TiCo₂Al₂ in I4/mmm, tetragonal, +2% (001) biaxial strain / LAK / N(E) within ~0.2 eV of EF: 0.834 states/eV per atom / electron spin polarization in an energy window around EF: -47.57 % / largest local magnetic moment (spin contribution): 1.816 Bohr magnetons
WNb₃ in R-3m, rhombohedral / r2SCAN+rVV10 / N(E) within ~0.2 eV of EF: 1.092 states/eV per atom / mean magnitude of the group velocity on the Fermi surface: 5.744 10⁵ m/s
ZrO₂ in P4₂/nmc, tetragonal / WC / E_form: -3.7 eV/atom [measured: ZrO2 (monoclinic, P21/c): formation enthalpy = -1094.8 kJ/mol (298 K)]
LuMn₄Al₈ in I4/mmm, tetragonal, pressurized to 8 GPa / PBEsol / average volume per atom: 13 Å^3/atom
YGa₃N₄ in Cmmm, orthorhombic / PBE / average volume per atom: 11 Å^3/atom
Bi₂S₃ in R-3m, rhombohedral, -0.75% (0001) biaxial strain / PET-MAD-S 1.6+D3(BJ) (machine-learned potential) / strain energy: 0.865 meV atom⁻¹ / mean in-plane normal stress in the tension-positive convention: -0.705 GPa
HfZrW3Ti3Si8 in Pmm2, -1.2% biaxial strain in the (001) plane / PBE (remark: doubtful) / strain energy: 4.126 meV atom⁻¹
Ag₃Cu₃Sn₂ in Pm, monoclinic, +2% [100] uniaxial strain / PBE (remark: doubtful: the k-mesh, or the interpolation on it, may be too coarse) / N(E) within ~0.2 eV of EF: 0.268 states/eV per atom
hcp Al in P6₃/mmc, hexagonal, shear strain of +1.5% between the [1-100] and [11-20] directions / EAM (force field) / strain energy: 0.362 meV atom⁻¹ / τ: 0.455 GPa
CuAu-type CuInSe₂, +3% [001] uniaxial strain, lateral dimensions fixed / PET-OMat-S (machine-learned potential) / strain energy: 4.795 meV atom⁻¹ / axial stress under uniaxial loading (tensile positive): 1.988 GPa
cubic perovskite BaTiO₃, starting from the Pm-3m structure / MACE-MPA-0 (machine-learned potential) / arithmetic mean of the Voigt and Reuss shear moduli: 104.8 GPa / aggregate Young's modulus Y (VRH): 261.5 GPa / C11: 285.3 GPa / C12: 115.9 GPa / C44: 120.9 GPa / Hill-averaged Poisson ratio: 0.247 [measured: Young's modulus = 120 GPa (cubic, ceramic, above Tc), C11 = 214 GPa (cubic), C12 = 140 GPa (cubic), C44 = 119 GPa (cubic); BaTiO3 (P4mm): shear modulus = 38 GPa (ceramic, 298 K, about 99% dense, ultrasonic), Poisson's ratio = 0.3 (ceramic, approximate value)]
HgZnTe₂ in P3m1, trigonal / PBEsol / calculated band gap: 0.0 eV
Si₂GeN₄ in P1, triclinic, +0.5% [010] uniaxial strain / PBE / calculated smallest direct gap: 3.792 eV
SnSiO₄ in R-3m, rhombohedral / PBEsol (remark: doubtful) / hole effective mass mh* harmonically averaged over directions: 2.407 m0
SiO2 in Fd-3m, +2.4% uniaxial strain along [001] / PBE+D3(BJ) / CBM effective mass: 0.59 m0 [measured: SiO2 (amorphous): electron mass = 0.5 m_e (film, tunnelling effective mass, thermally grown thin oxide, Fowler-Nordheim tunnelling)]
rocksalt CsCl in Fm-3m, cubic, -2% (001) biaxial strain / PBEsol / calculated band gap: 4.9 eV [measured: unstrained CsCl (Pm-3m): band gap = 8.1 eV]
SnPb₂Si₃Ge₆ in P31m, trigonal, -1.6% (0001) biaxial strain / PET-OMat-S (machine-learned potential) / min. optical phonon freq. at Γ (imag. as negative): 36.34 cm⁻¹
RuSi₂ in Fm-3m, cubic / PW91 / min. optical phonon freq. at Γ (imag. as negative): 225.7 cm⁻¹
ZnTe in P6₃/mmc, hexagonal, pressurized to 1 GPa / PBE / N(E) within ~0.2 eV of EF: 0.255 states/eV per atom / mean magnitude of the group velocity on the Fermi surface: 5.650 10⁵ m/s
CdZnS₂ in R3m, rhombohedral / PBEsol / theoretical density: 4.580 g cm⁻³ / mean distance to the closest neighbouring atom: 2.371 angstrom / lattice constant a: 3.941 angstrom / lattice parameter c: 19.56 angstrom / average S-site bond length (4 nearest neighbors): 2.427 angstrom
MoRuN in I-4m2, tetragonal, pressurized to 4 GPa / PET-OMat-S (machine-learned potential) / average volume per atom: 12 Å^3/atom
SnSi₇C₈ in Pm, monoclinic, +1.5% (001) biaxial strain, out-of-plane dimension fixed / PBE / hole effective mass mh* harmonically averaged over directions: 0.667 m0 / strain energy: 7.971 meV atom⁻¹ / mean in-plane normal stress in the tension-positive convention: 7.481 GPa
rocksalt CsI / r2SCAN / average volume per atom: 59 Å^3/atom [measured: CsI (Pm-3m): volume = 47.62 Å³/atom (diffraction)]
LaNbO₄ in P2/c, monoclinic / PBEsol / Debye temperature from elastic wave velocities: 434.1 K
CaAgVF6 in P-31c / PBE+U / E_form: -3.1 eV/atom
HfZrNb₂O₈ in Pm, monoclinic / PBEsol+U / N(E) within ~0.4 eV of EF: 0.398 states/eV per atom
Sn₄SSe₇ in C2, monoclinic / r2SCAN / hole effective mass mh* harmonically averaged over directions: 0.535 m0
InB₃N₂As₂ in P3m1, trigonal / rev-vdW-DF2 / E_form: 0.7 eV/atom
ZrTiSi2 in Cmmm / r2SCAN (remark: doubtful) / mean magnitude of the group velocity on the Fermi surface: 3.862 10⁵ m/s
IrO2 in P42/mnm, -3% biaxial strain in the (001) plane / PBE / lattice constant a: 4.404 angstrom / lattice parameter c: 3.249 angstrom / theoretical density: 11.82 g cm⁻³ / mean distance to the closest neighbouring atom: 1.942 angstrom / minimum first-shell distance around Ir: 1.942 angstrom / longest Ir–neighbour distance in the first coordination sphere: 2.003 angstrom [measured: unstrained IrO2 (rutile, P42/mnm): a = 4.49, c = 3.14 Å; unstrained IrO2 (tetragonal, P42/mnm): density = 11.7 g/cm³ (298 K)]
Sr₂HfSnO₆ in C2/m, monoclinic / PBEsol / bulk elastic modulus: 163 GPa
VSi3 in Pm-3n, on the lattice of VGe3 / PBEsol / mean distance to the closest neighbouring atom: 2.584 angstrom / average Si-site bond length (14 nearest neighbors): 2.916 angstrom